First-principles data

## Ga4SrSe7 (Pmn2_1)
r²SCAN+rVV10 shifted to the HSE06 gap results
onset of direct absorption at 1 per μm: 2.91 eV
calculated onset above band gap: 0.15 eV
onset of direct absorption at 10 per μm: 3.31 eV
direct absorption at 589 nm: 0.00 per μm
efficiency of an ideal solar cell 0.5 μm thick by direct absorption: 5.7 %

## C13H8AgF3N2O3S2 (P-1)
r²SCAN+rVV10 results
distance to the next valence band: 0.12 eV

## PdCu3K2F12 (C2)
HSE results
sizes of the largest moments within atomic spheres (Cu): 0.82 μB

## RuPtYBa3O9 (C2/m)
r²SCAN shifted to the HSE06 gap results
refractive index at long wavelengths: 2.31
electronic permittivity: 5.33
refractive index at 589 nm: 2.66
birefringence at long wavelengths: 0.236
birefringence at 589 nm: 0.783
onset of direct absorption at 1 per μm: 1.77 eV

## Ga7CuCa2 (P-4m2)
r²SCAN results
resistivity times mean free path along worst axis: 71.1 ×10⁻¹⁶ Ω m²

## Zn9Au4Ti11 (Cmmm)
r²SCAN results
resistivity times mean free path along worst axis: 75.8 ×10⁻¹⁶ Ω m²
spin polarisation of current: 19 %

## Sn3Au2Sr (C2/m)
r²SCAN results
unscreened plasma energy of free electrons: 4.13 eV
least unscreened plasma energy over polarisations: 3.12 eV
lowest plasmon: 12.05 eV
plasmonic quality −ε1/ε2 at 633 nm: 0.14
sunlight absorbed by an opaque piece: 39 %
daylight through a 10 nm film: 23 %

## Cs4CuP2Cl12 (C2/m)
r²SCAN+rVV10 results
electron density of states mass: 4.6 m_e
effective density of conduction states at 300 K: 2.5e+20 per cm³
distance to the next conduction band of its spin: 1.70 eV
hole mass: 3.4 m_e
hole density of states mass: 4.7 m_e
effective density of valence states at 300 K: 2.6e+20 per cm³

## strontium telluride (SrTe) (P6_3/mmc)
r²SCAN+rVV10 results
electron effective mass: 0.41 electron masses

## AuK3Br2 (I4/mmm)
r²SCAN+rVV10 results
electron effective mass: 0.57 electron masses

## Rh3FeMg2 (P4/mmm)
r²SCAN results
states at the Fermi level: 0.29 per eV per atom

## cubic perovskite SRO
r²SCAN results
bulk modulus: 184 GPa
measured: SrRuO3 (orthorhombic perovskite, Pnma): bulk modulus 192 GPa (powder, 300 K, high-pressure XRD equation of state)

## ScPd2Pt (P4/mmm)
r²SCAN results
formation energy: -0.96 eV per atom

## Pt3Ta5 (Cmmm)
r²SCAN results
width of hyperbolic range: 0.00 eV
mean interband ε2 from 800 to 2500 nm: 65

## TlGeF3 (P21/m)
HSE results
calculated band gap: 4.02 eV

## Rh6V5Ge (Immm)
r²SCAN results
mean Bader basin volume (V): 9.9 Å³
mean Bader basin volume (Rh): 16.9 Å³
mean Bader basin volume (Ge): 12.1 Å³

## Al3Ba3N5 (P-1)
r²SCAN shifted to the HSE06 gap results
onset of direct absorption at 1 per μm: 2.96 eV
calculated onset above band gap: 0.16 eV
onset of direct absorption at 10 per μm: 3.74 eV
direct absorption at 589 nm: 0.00 per μm
efficiency of an ideal solar cell 0.5 μm thick by direct absorption: 4.3 %

## Ga2RhRuY (I-4m2)
r²SCAN results
electrons per atom (filled shells, Ga 4s): 1.1
band centre from the Fermi level (filled shells, Ga 4s): -6.99 eV
electrons per atom (filled shells, Ga 4p): 2.2
band centre from the Fermi level (filled shells, Ga 4p): -2.91 eV

## NaCuC2 (P4/mmm)
r²SCAN results
bulk modulus: 47 GPa

## CsCeS2 (P63/mmc)
r²SCAN+rVV10 shifted to the HSE06 gap results
refractive index at long wavelengths: 2.02
electronic permittivity: 4.07
refractive index at 589 nm: 2.08
birefringence at long wavelengths: 0.070
birefringence at 589 nm: 0.085
Abbe number: 20

## SnCoLa2O6 (P2_1/c)
HSE results
calculated least direct gap: 4.31 eV
calculated band gap with spin-orbit coupling: 4.30 eV

## C10H9BrClNO2 (P2_1)
r²SCAN+rVV10 results
energy above hull: 259 meV/atom
cohesive energy: 4.87 eV/atom
density: 1.94 g/cm³

## Cu8O7 (I-4m2)
r²SCAN+U results
nearest neighbours (Cu–O): 1.87 Å

## SnInS2Br (P2_1/m)
HSE results
calculated band gap: 1.96 eV